DFT results

- AlIrLu in P-62m, hexagonal: PET-OMAD-S (machine-learned potential) mean atomic volume 17.9 Å³ per atom
- Pb3SnCo8Mn4 in Pm-3m, cubic, +1.6% uniaxial strain along [001]: MACE-MPA-0 (machine-learned potential) mean atomic volume 14.3 Å³ per atom
- MnP-type molybdenum monoarsenide: DFT-PBEsol mean atomic volume 15.9 Å³ per atom
- In3Ir2Co in P-3m1, trigonal, on the lattice of CoNi2In3: DFT-PBEsol mean density of states in a window of roughly ±0.2 eV centred on E_F 0.467 states/eV per atom, spin polarisation near the Fermi level 41.92 %, largest local spin magnetic moment μ_spin 0.566 Bohr magnetons, spin-orbit-induced magnetic anisotropy energy (positive for an easy axis) 0.021 meV atom⁻¹, MCA energy density (+ easy axis, − easy plane) 0.228 MJ/m³, orbital magnetic moment of the most magnetic element 0.035 Bohr magnetons
- C23H12F3NO6S4 in P-1: HSE06+D3(BJ) calculated band gap 1.77 eV
- Rb2GeBr2I2 in I4/mmm, -2% biaxial strain in the (001) plane: DFT-HSE06 calculated band gap 1.58 eV
- YCuGe in P-6m2: PBEsol+SOC calculated band gap 0.00 eV
- C16H16N2S4 in P-1, triclinic, at 2 GPa: optB88-vdW (remark: doubtful) m_e* 2.34 mₑ
- BiLa2Te in Cmme, orthorhombic: DFT-r2SCAN ρ 7.161 g/cm³, average distance from each atom to its closest neighbor 3.283 Å, a 9.311 Å, b-axis length 13.16 Å, lattice constant c 9.297 Å
- PrRbS2 in R-3m, rhombohedral, -0.75% biaxial strain in the (0001) plane: PET-OMat-S (machine-learned potential) E_strain 0.919 meV atom⁻¹, average in-plane stress (tensile positive) -0.649 GPa
- LaGeNbO6 in P-31c, trigonal: DFT-PBEsol E_f -2.67 eV/atom
- TiGd3O in P-4m2, tetragonal, on the lattice of Gd3ZrO: DFT-r2SCAN net magnetic moment μ 0.35 μB per atom
- manganese(II) nitride in I4/mmm, tetragonal: OFR2 net magnetic moment μ 1.37 μB per atom
- post-perovskite magnesium metasilicate, at 1.5 GPa: DFT-HSE06 mean atomic volume 8.0 Å³ per atom; vs observed: MgSiO3 (Pbca) at ambient pressure: volume = 10.41 Å³/atom (diffraction)
- Co2Ru3Ni in Amm2, orthorhombic, +4.5% biaxial strain in the (100) plane, other dimensions held: PET-OMat-S (machine-learned potential) E_strain 72.84 meV atom⁻¹, average in-plane stress (tensile positive) 19.11 GPa
- MgPbS2 in Pmmn, orthorhombic: DFT-PBEsol (remark: without LO-TO splitting) highest Γ-point phonon frequency 418 1/cm
- Mg2PbSnSe4 in P2/m: TPSS (remark: doubtful) m_e* 0.25 mₑ
- W4HfSi3C8 in P3m1, trigonal: DFT (LDA) (remark: doubtful: it includes the strain energy of another functional's geometry) E_f 0.32 eV/atom
- W4Zn3MgO16 in C2, monoclinic: DFT-r2SCAN calculated direct gap E_g,dir 3.406 eV
- PdV4 in Fmmm, orthorhombic: DFT (LDA) (remark: doubtful: it includes the strain energy of another functional's geometry) E_f -0.07 eV/atom
- Ni3Pt5 in Cmmm, orthorhombic, spins ferromagnetic: MS-B86bl net magnetic moment μ 0.47 μB per atom
- FePtAl2 in P4/mmm: DFT-HSE06 (remark: without LO-TO splitting) highest Γ-point phonon frequency 475 1/cm
- C12H4P2Se2 in P-1, triclinic: HSE06+D3(BJ) (remark: doubtful) m_e* 1.63 mₑ
- Mg2PdO4 in Cmmm: MACE-MPA-0 (machine-learned potential) wavenumber of the lowest-lying optical phonon at the Brillouin zone centre (negative if imaginary) 129.2 1/cm